Calculated properties

Q: What does r2SCAN, from the Fermi surface give for TaNbB4 [Pmmm]?
A: The mean plasma frequency is 8.39 eV.

Q: What does HSE06 give for orthorhombic ordered Sc0.5Ga0.5N [Pmc2_1]?
A: The theoretical least direct gap is 3.72 eV.

Q: What does r2SCAN, of the electrons alone give for hexagonal CsLuS2 [P6_3/mmc]?
A: The birefringence is 0.116 and the refractive index is 2.185.

Task: estimate the r²SCAN result for HgO2 [Pnnm].
Answer: theoretical band gap 1.02 eV

Measurements on Li2S (Fm-3m) find a volume of 15.62 Å³/atom (diffraction).
Task: estimate the LDA result for Li2S [Fm-3m].
Answer: volume 14.4 Å³/atom

Task: estimate the r²SCAN result for monoclinic Cs2KSc3Zr2S10 [Cm].
Answer: electronic permittivity 5.24

Task: estimate the a calculation of effective masses (r2SCAN on HSE06's structure, without spin-orbit coupling) result for tetragonal CdGeN2 [I-42d].
Answer: hole mass in the lightest direction 1.24 mₑ, hole mass in the heaviest direction 1.33 mₑ, holes' distance to the next band at their edge 0.28 eV, electrons' least distance to the next band, among the states near their edge 2.39 eV and holes' least distance to the next band, among the states near their edge 0.21 eV

In experiments on ZrTiO4 (Pbcn), the formation enthalpy is -2024.1 kJ/mol (298 K).
Q: What does r²SCAN give for orthorhombic ordered Zr0.5Ti0.5O2 [Cmm2]?
A: The formation energy is -3.46 eV/atom.

Task: estimate the r2SCAN+D4 result for tetragonal AgHg2AsCl2 [I-42d].
Answer: mean electron effective mass 0.20 m_e

Task: estimate the G0W0@r2SCAN (with r2SCAN's spin-orbit coupling added) result for monoclinic BiSBr [C2/m].
Answer: theoretical least direct gap by G0W0 with spin-orbit coupling 2.33 eV and theoretical excess of the least direct gap over the band gap by G0W0 with spin-orbit coupling 0.35 eV

Q: What does r2SCAN+U give for cubic Ba2CoTeO6 [Fm-3m]?
A: The net magnetic moment is 0.00 μB/atom.

Task: estimate the isotropic Eliashberg theory in PBEsol result for hexagonal LuBe5 [P6/mmm].
Answer: superconducting temperature by isotropic Eliashberg theory 0.3 K

In experiments on RbAu (Pm-3m), the volume is 34.41 Å³/atom (293 K, diffraction).
Task: estimate the r²SCAN result for RbAu [Fm-3m].
Answer: volume 42.1 Å³/atom

Q: What does r2SCAN+rVV10 give for cubic Ba2BeCl6 [Fm-3m]?
A: The volume is 23.2 Å³/atom.

Task: estimate the r²SCAN result for rhombohedral LiYS2 [R-3m].
Answer: electronic permittivity by r2SCAN 5.36

Q: What does PBE give for KPd3ZnS2 [R-3m]?
A: The formation energy is -0.53 eV/atom.

Task: estimate the at 0 K, r2SCAN result for orthorhombic PbSeO4 [Pmn2_1].
Answer: largest clamped Pockels coefficient r 6.86 pm/V, clamped n³r in the best direction 46.9 pm/V and largest clamped n³r over the permittivity along the field 2.70 pm/V

Task: estimate the r2SCAN, of the electrons alone, at long wavelengths result for trigonal Mg9Se8I2 [P-3m1].
Answer: refractive index 2.314 and birefringence 0.090

As measured, ZnIn2S4 (P63mc) has a band gap of 2.46 eV (powder, diffuse reflectance).
Task: estimate the HSE06 result for ZnIn2S4 [P63mc].
Answer: theoretical band gap 1.08 eV

Task: estimate the PBEsol result for tetragonal TlBaLaF6 [I4mm].
Answer: electronic permittivity 2.73, lowest optical vibration at Γ 41 cm⁻¹ and highest vibration at Γ, with the longitudinal shift 371 cm⁻¹

Task: estimate the r²SCAN result for Sr3MoN4 [R3c].
Answer: formation energy -0.98 eV/atom

Task: estimate the DD-r2SCANH with spin-orbit coupling result for orthorhombic Rb2S3 [Cmc2_1].
Answer: excess of the least direct gap over the band gap by DD-r2SCANH 0.06 eV

Task: estimate the PBEsol with the coupling to phonons result for LiSc2Ir [Fm-3m].
Answer: Sommerfeld coefficient γ 7.01 mJ/(mol K²)

Q: What does r²SCAN give for hexagonal WMnP2 [P6_3/mmc]?
A: The density is 8.94 g/cm³, the cohesive energy is 5.01 eV/atom and the states at Fermi level is 0.428 per eV per atom.